DFT results

Formula, Space group, System, Functional, Remark, Calculated widest gap near the Fermi level [eV], Calculated gap between filled and empty levels [eV], observed
Zn3Al2O6, R3m, -, hybrid DFT (HSE06), -, 3.503, 3.503, -
monoclinic AsSeCl, C2/m, "neutral As_Se, 36-atom cell", HSE06+D3(BJ), "doubtful: a missing or small moment may come from starting with too little spin, or none", 1.320, 0.000, -
tetragonal In2Al3P5, I-4m2, "neutral In_Al (site 2 of 2), 30-atom cell", DD-r2SCANH, -, 2.323, 2.323, -
cubic HInO2, P213, "Tl_In, 1 in 8", DFT (LDA), -, 1.251, 1.251, "HInO2 (Pmn21): optical gap = 3.7 eV (at an unstated temperature, by diffuse reflectance, on a powder)"